Calculated properties

Crystal  Symmetry  Case  Theory  Remark  Result  experimental value
Hf2OsRhP2  P21/m  -  DFT-r2SCAN  -  total magnetic moment per atom 0.00 Bohr magnetons per atom  -
BaZnAsH  P3m1  -  DFT-PBE  -  formation energy -0.72 eV/atom  -
Ni2In3Sn  Fmm2  -  DFT-r2SCAN  -  K0 93 GPa  -
Sr5Sn2P6  Pbam  -  DD-r2SCANH with spin-orbit coupling  -  DD-r2SCANH minimum direct gap minus fundamental gap 0.04 eV  -
Cs3AuPbGe3  Pmm2  -  r2SCAN+rVV10  -  ρ 5.69 g/cm³; energy relative to competing phases 22 meV per atom; cohesive energy (E_coh) 3.01 eV/atom  -
Zr3RhIr2Sn3  P-62c  -  DFT-r2SCAN  -  total magnetic moment per atom 0.00 Bohr magnetons per atom  -
Zn3FeSe4  Cm  -  DFT-r2SCAN  -  ρ 5.19 g/cm³; energy relative to competing phases 37 meV per atom; cohesive energy (E_coh) 3.10 eV/atom; density of states at the Fermi energy 0.00 per eV per atom  -
NaLiReAl  P4/nmm  no spin  DFT-r2SCAN  -  formation energy -0.09 eV/atom  -
Ra2P2PoS5  P1  -  r2SCAN+D4  -  total magnetic moment per atom 0.00 Bohr magnetons per atom  -
Cu2FeSiSe4  I-42m  -  DFT-r2SCAN  -  total magnetic moment per atom 0.00 Bohr magnetons per atom  -
Na2AgI4  P-1  -  r2SCAN+rVV10  -  volume per atom 33.1 Å³ per atom  -
Cu2HgSnTe4  I-42m  -  DFT-HSE06  -  calculated energy gap 0.39 eV  -
TmScTeS2  C2/m  -  DFT-HSE06  4f levels left out  calculated direct band gap 2.44 eV  -
K3OI  Pm-3m  -  r2SCAN+rVV10  -  calculated energy gap 1.58 eV  -
V2O2F  C2/c  -  DFT-r2SCAN  -  largest atom-resolved magnetic moment 1.67 μB; magnetization 0.00 T; E(lowest non-FM order) − E(FM) -75 meV per magnetic atom  -
delafossite AgInO2  R-3m  -  DFT-HSE06  -  volume per atom 14.8 Å³ per atom  volume = 14.63 Å³/atom (diffraction)
BaMg2P2  P-3m1  -  LAK  -  ρ 3.25 g/cm³; energy relative to competing phases -112 meV per atom  -
BeNb2N4  I-4  -  DFT-r2SCAN  -  formation energy -0.81 eV/atom  -
ZrNI  R-3m  -  r2SCAN+rVV10  -  volume per atom 21.1 Å³ per atom  -
Rb2Pd3S4  Fddd  -  r2SCAN+rVV10  -  formation energy -0.85 eV/atom  -
Nb2O5  Cmmm  no spin  DFT-r2SCAN  -  ρ 4.56 g/cm³; cohesive energy (E_coh) 6.73 eV/atom  Nb2O5 (phase not stated): density = 4.6 g/cm³ (given as specific gravity), cohesive energy = 6.85 eV per atom (atomization enthalpy at 298 K, from measured heats, thermochemical cycle)
NbMoB  Fmmm  -  DFT-PBE  -  ρ 8.52 g/cm³; energy relative to competing phases 148 meV per atom; cohesive energy (E_coh) 6.93 eV/atom; density of states at the Fermi energy 0.31 per eV per atom  -
Eu2FeO4  I4/mmm  -  r2SCAN+rVV10  -  formation energy -2.79 eV/atom  -
SrTeO2F4  P21/m  -  DFT-r2SCAN  -  ρ 4.00 g/cm³; energy relative to competing phases 76 meV per atom; cohesive energy (E_coh) 4.12 eV/atom  -